Computed values

Task: estimate the r²SCAN result for Mo₂N₃V (R32).
Answer: V/N 9.6 Å^3/atom

Task: estimate the DFT-LDA result for LaMnSi₃ (I4mm).
Answer: D(E) averaged from about 0.2 eV below to about 0.2 eV above E_F 0.591 states/eV per atom

Task: estimate the r²SCAN result for CaCuGaPd (R3m).
Answer: ρ_ph(300 K) in the ab plane 9.743 μΩ-cm, phonon-limited electrical resistivity ρ_c at room temperature 40.75 μΩ-cm, λ 0.522 and 300 K electron mean free path 8.053 nm

Task: estimate the r²SCAN result for B5P2As2Sb (R3m).
Answer: harmonic mean of the directional hole effective masses 0.283 mₑ

Task: estimate the GGA-PBEsol result for CuMgScSn (F4̄3m) (using the MgScPdSn cell parameters).
Answer: resistivity ρ at 300 K 30.4 μΩ-cm

Task: estimate the HSE06+BSE result for CaS₂Sr (R3̄m).
Answer: refractive index at 589 nm including excitonic effects 2.388

Task: estimate the GGA-PBEsol result for GaInZr₆ (Pm3̄).
Answer: E_f -0.30 eV per atom

Task: estimate the vdW-DF result for Co₃RuY₂ (R3̄m) (using the Sc₂RuCo₃ cell parameters).
Answer: D(E) averaged from about 0.2 eV below to about 0.2 eV above E_F 1.110 states/eV per atom, electron spin polarization in an energy window around E_F -24.90 % and max. atomic spin moment m_s 0.491 μ_B

Q: What does r²SCAN+SOC give for Pb₃S₃Se₂Sn₂ (R3̄m)?
A: The V/N is 26.7 Å^3/atom.

Q: What does r²SCAN+SOC give for Ge₂Si₅Sn (R3m)?
A: The theoretical E_g^dir is 0.500 eV.

Q: What does GW (G0W0 from HSE06) give for Cl₄CsF₂KMn (I4̄m2)?
A: The theoretical VBM–CBM gap is 4.27 eV.

Task: estimate the HISS result for Ti2W2GeSi (P4mm).
Answer: D(E) averaged from about 0.2 eV below to about 0.2 eV above E_F 0.461 states/eV per atom

Q: What does r²SCAN give for BSiSbN4 (R3)?
A: The harmonic mean of the directional hole effective masses is 1.547 mₑ.

Task: estimate the SCAN+rVV10 result for At₄La₄Se₃Te (Cm).
Answer: m_e* 1.60 mₑ

Task: estimate the r²SCAN result for KSnAs (R3m).
Answer: E_f -0.49 eV per atom

Q: What does PET-MAD-S 1.6 (machine-learned potential) give for GeMgV (P4/nmm) (at 2 GPa)?
A: The lowest zone-center optical phonon frequency (negative if imaginary) is 133.6 cm-1.

Q: What does PET-OMAD-S+D3(BJ) (machine-learned potential) give for pyrochlore lutetium titanate (uniaxial [001] strain of +1%)?
A: The E_strain is 1.144 meV per atom and the uniaxial stress (tension positive) is 3.265 GPa.

Task: estimate the HSE result for SnPbGe2Si8 (P1).
Answer: V/N 22.9 Å^3/atom

Q: What does r²SCAN+D3(BJ)-ATM give for KS₂Sc (R3̄m) (remark: without LO-TO splitting)?
A: The ω_max(Γ) is 341 cm-1.

Q: What does SevenNet-l3i5 (machine-learned potential) give for IrPrPt (Imma)?
A: The K_0 is 163 GPa.

Task: estimate the r²SCAN+D3(BJ)-ATM+SOC result for In₂N₆Sc₃Y (P3m1) (+1.5% biaxial strain parallel to (101̄0)).
Answer: E_strain 7.099 meV per atom and average in-plane normal stress (+ tensile, − compressive) 6.034 GPa

Q: What does SOGGA11 give for Ti2VC2N (C2/m) (remark: doubtful: the cell and its end members may not have kept one structure)?
A: The ΔH_mix relative to Ti₃C₂N (Immm) and V₃C₂N (Immm) is 8.187 meV per atom.

Q: What does SevenNet-l3i5 (machine-learned potential) give for Ga₃GeIr₄ (P4/mmm)?
A: The E_f is -0.28 eV per atom.

Task: estimate the r²SCAN result for CuGe₃NiO₈ (Cm) (-1.5% biaxial strain parallel to (100)).
Answer: V/N 10.1 Å^3/atom

Q: What does r²SCAN give for Cd₂RuSc₂ (I4/mmm) (using the Sc₂RuZn₂ cell parameters)?
A: The D(E) averaged from about 0.2 eV below to about 0.2 eV above E_F is 0.355 states/eV per atom.

Q: What does GGA-PBEsol give for Al₄InN₂Sb₃ (R3m)?
A: The density ρ is 4.708 g cm⁻³, the average nearest-neighbor distance is 2.233 Å, the a-axis lattice constant is 3.889 Å, the cell parameter along the c axis is 49.77 Å and the mean distance d_avg of the 4 nearest atoms from the Sb site is 2.610 Å.

Task: estimate the HSE result for CoIn₂Pd (Fm3̄m).
Answer: net spin moment 0.44 μ_B/atom

Task: estimate the HSE result for Hf₂NiSn₃ (R3̄m) (using the Hf₂NiAl₃ cell parameters).
Answer: theoretical VBM–CBM gap 0.00 eV

Q: What does GGA-PBEsol give for MgN₄WZn₂ (I4̄2m)?
A: The elastic constant C33 is 189.5 GPa, the elastic constant C44 is 80.71 GPa, the isotropic Poisson ratio (VRH) is 0.316, the polycrystalline longitudinal elastic wave velocity v_l is 5.922 km/s, the shear sound speed (polycrystalline) is 3.070 km/s and the θ_D from elastic constants is 442.9 K.

Q: What does HISS give for AsGa₂InSb₂ (P3m1)?
A: The V/N is 28.3 Å^3/atom.

Task: estimate the SCAN result for In₃Ni₂ (P3̄m1) (remark: doubtful: it includes the strain energy of another functional's geometry).
Answer: E_f -0.22 eV per atom
Experiment gives it a formation enthalpy of -103.6 kJ/mol (298.15 K, experimental value quoted from Schmid).

Q: What does HISS give for CdSe₃Zn₂ (P3m1) (at 1.5 GPa) (remark: without LO-TO splitting)?
A: The ω_max(Γ) is 242 cm-1.